{"compound": "tetragonal Hg2TeS", "space_group": "P4/mmm", "method": "DFT (PBE)", "calculated band gap [eV]": 0.00}
{"compound": "hexagonal WMoSe4", "space_group": "P-6m2", "system": "+2.4% biaxial strain in the (0001) plane, other dimensions held", "method": "GFN1-xTB (tight binding)", "remark": "without LO-TO splitting", "top optical phonon [cm⁻¹]": 294}
{"compound": "cinnabar-type HgO", "system": "-0.75% biaxial strain in the (0001) plane", "method": "PBEsol+D3(BJ)", "calculated smallest direct gap [eV]": 1.269}
{"compound": "tetragonal Ba2ZrSnO6", "space_group": "P4/mmm", "system": "at 8 GPa, started as Amm2", "method": "DFT (PBEsol)", "density [g/cm³]": 7.060, "mean distance to the nearest neighbour [Å]": 2.206, "shortest distance from Sn to another atom [Å]": 2.029}
{"compound": "rhombohedral GeSi5N8", "space_group": "R-3m", "method": "GFN1-xTB (tight binding)", "calculated band gap [eV]": 2.12}
{"compound": "tetragonal NaLaRu2O6", "space_group": "P4/mmm", "system": "on the lattice of NaLaSn2O6", "method": "DFT (PBEsol)", "density of states within about 0.2 eV of the Fermi level [states/eV per atom]": 0.536, "spin polarisation near the Fermi level [%]": -0.28}
{"compound": "Ba3ZrTi2O9", "space_group": "P4mm", "method": "HSE06 hybrid DFT", "calculated band gap [eV]": 3.23}
{"compound": "rhombohedral Hg5S4Se", "space_group": "R3m", "method": "Stillinger-Weber (force field)", "lowest optical phonon at the zone centre (negative if imaginary) [cm⁻¹]": 29.59}
{"compound": "monoclinic InAl3N4", "space_group": "Pm", "method": "GLLB-SC", "mean electron mass [electron masses]": 0.27}
{"compound": "rhombohedral Al3GaO6", "space_group": "R3", "method": "DFT (PBEsol)", "mean electron mass [electron masses]": 0.38}
{"compound": "fluorite-type CoSi2", "space_group": "Fm-3m", "system": "+1% biaxial strain in the (001) plane", "method": "DFT-LDA", "remark": "without LO-TO splitting", "top optical phonon [cm⁻¹]": 355}
{"compound": "trigonal S", "space_group": "P3_121", "method": "PET-OMat-S (machine-learned potential)", "shear modulus (Hill average) [GPa]": 3.87, "Young's modulus (Hill average) [GPa]": 9.57, "elastic constant C11 [GPa]": 3.08, "elastic constant C12 [GPa]": 0.88, "elastic constant C13 [GPa]": -0.33, "elastic constant C33 [GPa]": 85.09, "observed": "S (Fddd): Young's modulus = 19.5 GPa; S (orthorhombic, Fddd): shear modulus = 5.3 GPa (single crystal, 298 K, isotropic average)"}
{"compound": "monoclinic K6Si2O7", "space_group": "P2_1/c", "system": "at 8 GPa", "method": "DFT (PBE)", "volume [Å³ per atom]": 15.4, "observed": "K6Si2O7 (P21/c) at ambient pressure: volume = 17.05 Å³/atom (diffraction)"}
{"compound": "trigonal In2Al3BN6", "space_group": "P3m1", "system": "on the lattice of Ga2Al3BN6", "method": "DFT (PBE)", "mean electron mass [electron masses]": 0.31}
{"compound": "cubic Cu2AgSn", "space_group": "Fm-3m", "system": "+4.5% shear strain between [110] and [001]", "method": "r2SCAN meta-GGA", "density of states within about 0.2 eV of the Fermi level [states/eV per atom]": 0.207, "mean Fermi velocity [10⁵ m/s]": 12.90, "energy relative to the unstrained cell [meV/atom]": 6.005, "shear stress [GPa]": 2.749}
{"compound": "orthorhombic BaSrF2Cl2", "space_group": "Imma", "system": "+0.75% uniaxial strain along [001]", "method": "DFT (PBE)", "mean electron mass [electron masses]": 0.59}